Compound, Symmetry, Case, Theory, Conduction-electron plasma energy [eV], experiment
ZrSiS, P4/nmm, "wavelength: 633, thickness: 10", "r2SCAN+rVV10, from the optical spectrum", 2.64, "plasma energy 1.08 eV (along c, by polarised reflectivity)"